{"compound": "SiO2 (silica)", "space_group": "Pna2_1, #33", "experiment": "SiO2 (P3221): volume = 12.57 Å³/atom (diffraction)", "method": "WC", "volume [Å³ per atom]": 13}
{"compound": "LiFePO4 (LFP)", "space_group": "R-3, #148", "system": "+4.5% biaxial strain parallel to (0001)", "experiment": "unstrained LiFePO4 (Pnma): volume = 10.39 Å³/atom (293 K, diffraction)", "method": "DFT (PBE)", "remark": "not the ground state", "volume [Å³ per atom]": 13}